Computed values

Crystal, Symmetry, Case, Functional, Remark, Result, observed
MnFeTa2O8, Cm, -, PBE, -, largest spin moment on one atom 3.845 μB; energy of mixing from FeTaO4 and MnTaO4 in the C2/m structure -4.176 meV/atom, -
BiSbSeTe2, -, "substitutional silicon impurity at the antimony site (SiSb) in a sheet, 1 in every 4 substituted", HSE06, -, largest spin moment on one atom 0.159 μB, -
Gd2O3 (gadolinium oxide), -, "film with its surfaces parallel to the (0001) planes, ~12 Å thick", PBEsol, -, largest spin moment on one atom 6.777 μB, -
H4CoO2Cl2, #12, -, WC, -, largest spin moment on one atom 2.490 μB, "ordered moment 3.3 μB (single crystal, for Co, neutron diffraction)"
MnZrSr2O6, #123, -, PBE, not the ground state, largest spin moment on one atom 2.385 μB, -
cubic barium zirconate, #221, "substitutional nitrogen impurity at the oxygen site (NO), doped with 8.33% nitrogen", PBEsol, doubtful, largest spin moment on one atom 0.522 μB, -
Ni20B6Sn3, #225, "neutral missing nickel atom (VNi) (14-fold site), 29-atom simulation cell", PBEsol, -, largest spin moment on one atom 0.000 μB, -
In2CuO4, #141, "neutral lithium interstitial (Li_i), 28-atom simulation cell", PBEsol, -, largest spin moment on one atom 0.531 μB, -
MnO2 (manganese dioxide), #102, -, PBE, -, largest spin moment on one atom 2.513 μB, "MnO2 (rutile, P42/mnm): ordered moment 2.34 μB (for Mn, neutron scattering)"
ordered CrI0.5ClBr1.5, -, two-dimensional structure, r2SCAN, -, largest spin moment on one atom 3.047 μB, -
TiKPBr(11-20) surface, #160, t_film = 3.8 Å, LDA, -, largest spin moment on one atom 1.095 μB, -
ordered In0.4Al0.6P0.4As0.6, #8, "neutral missing aluminum atom (VAl) (next to 1 As and 3 P), 30-atom simulation cell", LDA, -, largest spin moment on one atom 0.123 μB, -
WSSe, #156, "substitutional chlorine impurity at the sulfur site (ClS) (site 2 of 4), 1 in every 12 substituted", r²SCAN+D3(BJ), -, largest spin moment on one atom 0.208 μB, -
GdRbSe2(11-20) surface, #166, t_film = 8.4 Å, PBEsol, -, largest spin moment on one atom 6.791 μB, -
willemite-II silicon nitride, -, "substitutional carbon impurity at the nitrogen site (CN), 1 in every 16 substituted", PBE+D3, -, largest spin moment on one atom 0.787 μB, -
Nb2Ta2Y4O15N, #1, -, PBEsol, -, largest spin moment on one atom 0.514 μB, -
VTiO4(100) surface, #31, t_film = 4.4 Å, r2SCAN, -, largest spin moment on one atom 0.733 μB, -
Pb2FeTaO6 (lead iron tantalate), #123, -, HSE06, not the ground state, largest spin moment on one atom 4.038 μB, "Pb2FeTaO6 (alloy, R3m): ordered moment 3.08 μB (for Fe, 10 K, neutron powder diffraction)"
Na4RuIrO6, C2, -, MS2, -, largest spin moment on one atom 1.520 μB, -
BN (boron nitride), #187, "substitutional sulfur impurity at the nitrogen site (SN) (site 1 of 2), 1 in every 18 substituted", rev-vdW-DF2, doubtful: the cell's symmetry or starting geometry may have kept it from a lower structure, largest spin moment on one atom 0.092 μB, -
ordered LiTa0.5Nb0.5O3, #146, "neutral niobium-on-lithium antisite (NbLi) (site 1 of 2), 40-atom simulation cell", PBE, doubtful, largest spin moment on one atom 0.875 μB, -
LaTaO4 (lanthanum tantalate), #36, "substitutional nitrogen impurity at the oxygen site (NO) (site 1 of 4), doped with 12.5% nitrogen", PBE, doubtful, largest spin moment on one atom 0.495 μB, -
NbTiO4, #119, -, HSEsol, -, largest spin moment on one atom 0.427 μB, -
Cr3Ag2Se5STe, #157, -, rev-vdW-DF2, -, largest spin moment on one atom 0.630 μB, -
calcite-type nickel carbonate, -, -, PBEsol, not the ground state, largest spin moment on one atom 1.590 μB, "ordered moment 1.9 μB (for Ni, at 4.5 K, by neutron diffraction, on a powder)"
WNbCsO6, #74, "neutral missing oxygen atom (VO) (next to 2 Nb), 36-atom simulation cell", PBEsol, -, largest spin moment on one atom 0.162 μB, -
nickel orthosilicate spinel, -, -, PBE, -, largest spin moment on one atom 1.608 μB, "Ni2SiO4 (Pnma): ordered moment 2.03 μB (for Ni, 2 K, neutron powder diffraction)"
Cr3FeO6, R3, -, PBE, -, largest spin moment on one atom 3.796 μB, -
TiCo5In2N2, I4/mmm, -, HSE06, -, largest spin moment on one atom 1.397 μB, -
NiCoFe2(110) surface, #123, t_film = 8.1 Å, LDA, -, largest spin moment on one atom 2.807 μB, -
rocksalt nickel oxide, -, -, r2SCAN, not the ground state, largest spin moment on one atom 1.694 μB, ordered moment 1.9 μB (for Ni)
Zn15PS14, Cm, -, PW91, doubtful, largest spin moment on one atom 0.005 μB, -